Measurements on C6H12N2O5 (C2/c) find a volume of 8.88 Å³/atom (294 K, diffraction).
Task: estimate the r2SCAN+rVV10 result for monoclinic C₆H₁₂N₂O₅ (C2/c, no. 15).
Answer: atomic volume 8.1 Å3/atom

Task: estimate the DFT-r2SCAN result for orthorhombic Mn₂Pt₃Cu₃ (Pmmm, no. 47).
Answer: atomic volume 13.7 Å3/atom